{"compound": "orthorhombic Lu₂B₃C₃", "space_group": "Pmc2₁", "system": "spin-unpolarized", "method": "r²SCAN", "average volume per atom [Å³ per atom]": 9.8}
{"compound": "LiRhB", "space_group": "Fddd", "method": "r²SCAN", "average volume per atom [Å³ per atom]": 12.1}
{"compound": "InSnI3", "space_group": "R3c", "method": "r²SCAN", "average volume per atom [Å³ per atom]": 45.6}
{"compound": "rhombohedral SnCdS₂", "space_group": "R-3m", "method": "r²SCAN", "average volume per atom [Å³ per atom]": 22.5}
{"compound": "trigonal Lu₂LiNS₂", "space_group": "P-3m1", "method": "r²SCAN", "average volume per atom [Å³ per atom]": 16.8}
{"compound": "rhombohedral RhPdF₆", "space_group": "R-3", "method": "r²SCAN", "average volume per atom [Å³ per atom]": 12.2}
{"compound": "Rb2LiInF6", "space_group": "Fm-3m", "method": "HSE06", "average volume per atom [Å³ per atom]": 15.2}
{"compound": "monoclinic FeSbO₄ (iron antimonate)", "space_group": "Cm", "method": "PBE+U", "average volume per atom [Å³ per atom]": 11.6}
{"compound": "trigonal LiCaAlF₆ (LiCAF)", "space_group": "P312", "method": "HSE06", "average volume per atom [Å³ per atom]": 11.3, "experiment": "LiCaAlF6 (P-31c): volume = 11.63 Å³/atom (diffraction)"}
{"compound": "NaLiBa2F6", "space_group": "P4/mmm", "method": "r²SCAN", "average volume per atom [Å³ per atom]": 13.7}
{"compound": "CsReF6", "space_group": "P-1", "method": "r²SCAN", "average volume per atom [Å³ per atom]": 17.9, "experiment": "CsReF6 (R-3): volume = 18.11 Å³/atom (diffraction)"}
{"compound": "CsCuH2", "space_group": "C2/c", "method": "r²SCAN", "average volume per atom [Å³ per atom]": 19.5}